Al5AsSb4 (P4/mmm)
functional: PET-OMAD-S (machine-learned potential)
remark: without LO-TO splitting
highest zone-center phonon frequency: 222 cm⁻¹

LiLa2RuO6 (P21/c)
functional: vdW-DF2
largest spin moment on one atom: 1.807 μB
measured: ordered moment 2.2 μB (powder, for Ru, neutron diffraction)

MnWO3F2 (Cmcm)
functional: PBE+U
lattice constant a: 3.760 Å
lattice constant b: 10.48 Å
lattice constant c: 9.991 Å

LuVO3 (Imma)
functional: DFT-PBEsol
formation energy: -2.86 eV per atom

Sr2ZrTiO6 (Pmm2), at p = 6 GPa
functional: rigid-ion Morse (force field)
remark: doubtful
volume: 12.9 Å³ per atom

Ba2SnTiO6 (Amm2)
functional: PBEsol+U
calculated band gap: 1.63 eV

cubic perovskite potassium germanium triiodide
functional: PET-OMat-S (machine-learned potential)
lowest optical phonon at the zone centre (negative if imaginary): -101.2 cm⁻¹

GaAlN2 (R3m), uniaxial strain ∥ [11-20]: +1.5%
functional: WC
calculated band gap: 2.55 eV

MgZnO2 (P3m1)
functional: rigid-ion Morse (force field)
elastic constant C44: 40.75 GPa
Poisson's ratio (Hill average): 0.382
longitudinal speed of sound in a polycrystal: 6.484 km/s
transverse speed of sound in a polycrystal: 2.838 km/s
elastic Debye temperature: 418.6 K

KRbH2 (P4/mmm)
functional: PET-OMat-S (machine-learned potential)
formation energy: -0.12 eV per atom

BaSrHfSnO6 (I-4)
functional: DFT-PBE
mean electron effective mass: 0.37 electron masses

V3PbC (Pm-3m)
functional: DFT-PBE
formation energy: 0.02 eV per atom

TaNb2N3 (P-6m2)
functional: DFT-PBE
volume: 10.9 Å³ per atom

MgY4ScRh2 (R-3m)
functional: DFT (LDA)
remark: doubtful: it includes the strain energy of another functional's geometry
formation energy: -0.26 eV per atom

Sr2MgB2Se6 (C2/m)
functional: DFT-PBE
remark: doubtful: it includes the strain energy of another functional's geometry
formation energy: -0.93 eV per atom

RuWO5 (Amm2)
functional: DFT (LDA)
remark: doubtful: it includes the strain energy of another functional's geometry
formation energy: -1.91 eV per atom

Mn2AsPS6, two-dimensional crystal, biaxial in-plane strain ε = +3%
functional: SCAN
largest spin moment on one atom: 4.080 μB

CsHgAs3O6 (R3), (0001) in-plane biaxial strain of -1%
functional: DFT-PBEsol
volume: 19.6 Å³ per atom

CaCl2 (Fm-3m), +3% biaxial strain in the (001) plane, other dimensions held
functional: SevenNet-l3i5+D3(BJ) (machine-learned potential)
energy relative to the unstrained cell: 14.77 meV/atom
mean in-plane stress, positive in tension: 2.993 GPa

half-Heusler yttrium palladium bismuthide
functional: BLYP
volume: 26.7 Å³ per atom

cadmium dibromide (CdBr2), two-dimensional crystal, biaxial in-plane strain ε = +1.5%
functional: DFT-HSE06
calculated band gap: 4.15 eV

Al2NP (P3m1)
functional: MACE-MPA-0+D3(BJ) (machine-learned potential)
lowest optical phonon at the zone centre (negative if imaginary): 58.24 cm⁻¹

Mg3PAs (Cmme), [001] axis strained by +2.4%, remaining dimensions unchanged
functional: DFT-PBEsol
mean distance to the nearest neighbour: 2.626 Å
shortest distance from Mg to its first shell of neighbours: 2.603 Å
longest distance from Mg to its first shell of neighbours: 2.701 Å

GaAl (R-3m), (10-10) in-plane biaxial strain of -3%
functional: DFT (LDA)
remark: doubtful
energy relative to the unstrained cell: 4.268 meV/atom

Sr2TiRuO6 (I4/m)
functional: PBE+rVV10L
formation energy: -2.57 eV per atom

CoAgSi2 (Pmn2_1), at p = 6 GPa
functional: DFT-PBEsol
density of states within about 0.2 eV of the Fermi level: 0.386 states/eV per atom

Co3Au3Sn2 (R-3m)
functional: AM05
density of states within about 0.2 eV of the Fermi level: 1.002 states/eV per atom
spin polarisation near the Fermi level: -59.32 %
largest spin moment on one atom: 1.685 μB

Pd2GeBi (Cm), -0.5% uniaxial strain along [100]
functional: DFT-PBE
calculated band gap: 0.00 eV

ZrGeSi2O8 (C2/m)
functional: PET-OMat-S (machine-learned potential)
volume: 9.7 Å³ per atom

Li4NiHg2Sn (R3m), [0001] axis strained by +1.6%, remaining dimensions unchanged
functional: WC
density of states within about 0.2 eV of the Fermi level: 0.344 states/eV per atom

8H-ZnS (P63mc), +2.4% biaxial strain in the (0001) plane
functional: DFT-r2SCAN
hole mass (harmonic mean over directions): 0.419 m_e
energy relative to the unstrained cell: 10.92 meV/atom
mean in-plane stress, positive in tension: 3.665 GPa
measured: unstrained ZnS (phase not stated): hole mass 0.57 m_e (average weighted mass)

BiI3, sheet
functional: PBE+D3
electron affinity: 4.03 eV